DFT results

cadmium palladium tin oxide CdPdSn₂O₆ in Cmmm, orthorhombic | DFT-r2SCAN | ε_elec from r2SCAN 5.07
Sr₂CdS₂F₂ in P4₂/nmc, tetragonal | G0W0@r2SCAN (with r2SCAN's spin-orbit coupling added) | calculated lowest direct energy gap at the G0W0 level including spin–orbit interaction 4.12 eV | calculated G0W0+SOC direct–fundamental gap difference 0.00 eV
GeSi₂ in Imma, orthorhombic | DFT-HSE06 | calculated lowest direct bandgap 1.07 eV | calculated fundamental gap including spin–orbit effects 0.98 eV
SrAgAlGe2 in I-4m2 | DFT-r2SCAN | magnetic moment per atom 0.00 μ_B/atom
actinium nickel fluoride AcNiF₆ in P1̄, triclinic | r2SCAN+U | magnetic moment per atom 0.00 μ_B/atom
Zn₅Ga₁₀Ge₅As₆P₁₄ in P1, triclinic | DFT-r2SCAN | cell volume per atom 20.8 A^3/atom
GeSe₂ in Fdd2, orthorhombic | r2SCAN+rVV10 | bulk modulus B0 21 GPa
yttrium gold oxide YAuO₂ in P6₃/mmc, hexagonal | DFT-r2SCAN | E_compound − E_competing phases 59 meV per atom
Li₂Ta₅Os₃Ir₃Al₂Sn₃ in C2, monoclinic | DFT-r2SCAN | magnetic moment per atom 0.00 μ_B/atom
Ba₃Sc₂O₅I₂ in I4/mmm, tetragonal | DFT-r2SCAN | bulk modulus B0 32 GPa
HfZrCN in P4/nmm | DFT-r2SCAN | magnetic moment per atom 0.00 μ_B/atom
intermetallic HfV₂ (101̄0) in P6₃/mmc, hexagonal | DFT-r2SCAN | E_surf 2.07 J/m²
nickel copper germanide NiCu₄Ge in P2₁/m, monoclinic, (010) face, ISPIN = 1 | DFT-r2SCAN | electron work function 4.87 eV
Mg3Cr2F12 in P-421m | DFT-HSE06 | calculated energy gap 5.27 eV
scandium chromium oxide Sc₂Cr₃O₁₂ in R3̄, rhombohedral | r2SCAN+rVV10 | formation enthalpy -2.42 eV/atom
intermetallic Pd₂PtAl₆ in I4/mcm, tetragonal | DFT-r2SCAN | cell volume per atom 16.0 A^3/atom
potassium scandium telluride K₂Sc₆Te₉ in P6₃/mcm, hexagonal | r2SCAN+rVV10 | ρ_calc 4.65 g/cm3 | E_compound − E_competing phases 30 meV per atom | cohesive energy of the solid 4.36 eV/atom | density of states at the Fermi level 0.42 per eV per atom
Y₃Si₂N in P4/mbm, tetragonal | DFT-r2SCAN | ρ_calc 4.71 g/cm3 | E_compound − E_competing phases 148 meV per atom | cohesive energy of the solid 5.52 eV/atom | density of states at the Fermi level 0.22 per eV per atom
Cu₂HgGeTe₂S₂ in Fmm2, orthorhombic, H at an interstitial site | a hydrogen-like model (on r2SCAN's band mass) (remark: a hydrogen-like estimate) | EC − ED 0.01 eV | depth of the deepest CTL from the closest band edge 0.01 eV
hafnium niobium rhenium boride HfNb₃Re₂B₄ in Amm2, orthorhombic, (131) face | DFT-r2SCAN | E_surf 3.27 J/m²
RbBaZrNbO₆ in F4̄3m, cubic | DFT-r2SCAN | shear modulus 98 GPa | E 243 GPa
Ru₈Al₄Ge₃Si₃ in P4mm, tetragonal | DFT-r2SCAN | cell volume per atom 13.8 A^3/atom
lanthanum palladium silicide La₂Pd₆Si in R3̄m, rhombohedral, (0001) face | RPBE | RPBE molecular adsorption energy of CO₂ -0.32 eV
Sc3IrO7 in C2221 | r2SCAN+rVV10 | cell volume per atom 11.1 A^3/atom
tantalum indium carbide Ta₃In₂C₂ in P3̄m1, trigonal | DFT-r2SCAN | shear modulus 99 GPa | E 251 GPa
aluminum lead silicide Al₄₇PbSi₁₆ in I4/mmm, tetragonal | DFT-PBEsol | magnetic moment per atom 0.00 μ_B/atom
intermetallic Ta₆FeIr in Pm3̄, cubic | DFT-r2SCAN | calculated energy gap 0.00 eV
rubidium ruthenium oxide RbRu₂O₆ in P6₃/mcm, hexagonal | DFT-r2SCAN | bulk modulus B0 57 GPa
Zr2Ir6B in Fm-3m | DFT-r2SCAN | magnetic moment per atom 0.00 μ_B/atom
La₂Lu₃YMoSb₂ in Pmm2, orthorhombic | DFT-r2SCAN | formation enthalpy -0.47 eV/atom
La2IrI2 in R-3m | DFT-r2SCAN (remark: the magnetic order is undecided) | magnetic moment per atom 0.17 μ_B/atom
chalcopyrite Ga2AsP in I-42d | DFT-r2SCAN | calculated energy gap 1.60 eV [experiment: Ga2AsP (alloy, F-43m): band gap = 2.0 eV (300 K)]